First-principles data

Q: What does MACE-MPA-0 (machine-learned potential) give for zincblende CdTe?
A: The volume is 36.8 A^3/atom.
As measured, CdTe (F-43m) has a volume of 34.01 Å³/atom (diffraction).

Q: What does MEAM (force field) give for wurtzite AlN (-0.8% uniaxial strain along [0001])?
A: The volume is 10.4 A^3/atom.
In experiments on unstrained AlN (P63mc), the volume is 10.43 Å³/atom (diffraction).